Simulation summary

At the DFT (r2SCAN) level, GeO8TiZr2 (space group Cm) (pressure: 15 GPa) (remark: doubtful) shows an orientationally averaged effective hole mass (harmonic average) of 5.171 m0.
At the hybrid DFT (HSE06) level, ordered MgSn0.5Si0.5As2 (space group I-4) ((110) in-plane biaxial strain of -1%) (remark: doubtful: it includes the strain energy of another functional's geometry) shows an E_strained − E_unstrained of 1.580 meV atom⁻¹.
According to DFT-LDA, a free-standing 2D crystal of CPH6F has a calculated bandgap energy of 4.20 eV.
According to DFT (PBEsol), ordered InP0.5As0.5 (space group P-4m2) (strained +2.4% in shear between [110] and [001]) has an avg. NN distance r_NN of 2.566 Å, a distance from indium to the closest atom in its first coordination shell of 2.552 Å and a first-shell In bond distance (max.) of 2.622 Å.
According to DFT (PBEsol), C3NNb4 (space group Pm-3m) has a D_calc of 8.038 g/cm^3, an avg. NN distance r_NN of 2.216 Å, a lattice constant a of 4.433 Å and a ⟨d⟩ from the Nb site to its 6 NNs of 2.216 Å.
At the DFT (r2SCAN) level, Mg3Zn4O7 (space group Cm) (Cm order with 52% unlike pairs) shows an atomic volume of 11.8 Å³/atom.
According to HSE06@PBE, GaN (space group P63/mmc) (pressure: 10 GPa) has a calculated min. direct gap of 3.076 eV. When GaN (wurtzite, P63mc) at ambient pressure is measured, the band gap is 3.4 eV (at Γ).
At the LDA (VWN) level, MnCoNi2 (space group F-43m) shows a magnetization M of 1.24 μB per atom.
At the DFT (PBE) level, CaIrO3 (space group Cmcm) (pressure: 16 GPa) shows a lattice constant a of 3.145 Å, a lattice constant b of 9.465 Å, a c lattice constant of 7.209 Å, a D_calc of 8.677 g/cm^3, an avg. NN distance r_NN of 2.049 Å and a distance from oxygen to the closest atom in its first coordination shell of 1.949 Å. In experiments on CaIrO3 (post-perovskite, Cmcm), a = 3.147, b = 9.859 Å (Cmcm setting, diffraction, on the paper's own axes).
According to PET-OMat-S (machine-learned potential), B2 CuZr has a formation enthalpy of -0.12 eV atom⁻¹.
At the DFT (PBEsol) level, bcc Fe (space group Im-3m) shows an average DOS within approximately ±0.2 eV of the Fermi level of 0.973 states/eV per atom, a mean Fermi speed of 3.941 10⁵ m/s, a spin polarization around the Fermi energy of 46.61 % and a max. atomic spin moment m_s of 2.243 μ_B. Experiment gives it an ordered moment of 2.18 μB (for Fe, net of 3d and 4s parts, neutron diffraction).
According to DFT (PBEsol), AgBiO4Pt2 (space group I4/mmm) has a lattice constant a of 4.098 Å, a c lattice constant of 13.02 Å, a D_calc of 11.72 g/cm^3 and an avg. NN distance r_NN of 2.049 Å.
According to AM05, MnTi3 (space group Pm-3m) has a magnetization M of 0.48 μB per atom.
At the WC level, S2Se2TaW (space group P3m1) ((0001)-plane biaxial strain: +3%, cell clamped out of plane) shows a calculated bandgap energy of 0.00 eV.
According to DFT (PBEsol), Ni3Cu3Sn2 (space group Pmm2) has a lattice constant a of 4.272 Å, a lattice constant b of 5.344 Å, a c lattice constant of 4.568 Å, a D_calc of 9.620 g/cm^3 and an avg. NN distance r_NN of 2.564 Å.
According to DFT (PBE), BrClI4K2Sn (space group I4mm) (remark: doubtful) has an orientationally averaged effective hole mass (harmonic average) of 0.968 m0.
According to DFT-LDA, ordered W0.5Mo0.5O3 (space group Cmcm) ((001) in-plane biaxial strain of -3%) has an E_strained − E_unstrained of 41.11 meV atom⁻¹ and a half-trace of the in-plane stress tensor (compression negative) of -17.17 GPa.
At the MACE-MPA-0 (machine-learned potential) level, Co2Si6V (space group P-3m1) shows a single-crystal elastic constant C44 of 86.64 GPa.
At the DFT (PBEsol) level, CsCl-type BrRb shows a low-frequency dielectric constant of 7.8. When BrRb (NaCl structure, Fm-3m) is measured, the static permittivity is 4.73 (200 K).
According to MS2, hexagonal close-packed Ru has an atomic volume of 13.5 Å³/atom. Measurements on it find a volume of 13.55 Å³/atom (diffraction).
According to DFT (r2SCAN), AgBr (space group Cmcm) has an electron effective mass m* of 0.20 m0. In experiments on AgBr (rocksalt, Fm-3m), the electron mass is 0.288 m_e (polaron mass, cyclotron resonance).
According to DFT (PBE), MnO4V (space group Cmmm) ((001) in-plane biaxial strain of -1%) has a first-shell V bond distance (max.) of 1.914 Å and a relative change in the (001) interplanar spacing of 0.831 %.
According to MACE-MPA-0 (machine-learned potential), Ba2MnVSb4 (space group I-4m2) (+1.5% biaxial strain in the (001) plane) (remark: not the ground state) has an atomic volume of 31.1 Å³/atom.
According to MACE-MPA-0 (machine-learned potential), ordered Zn0.5Cd0.5O (space group P4/mmm) ((100) in-plane biaxial strain of +3.6%) has a lowest zone-center optical phonon frequency (negative if imaginary) of -171.3 cm^-1.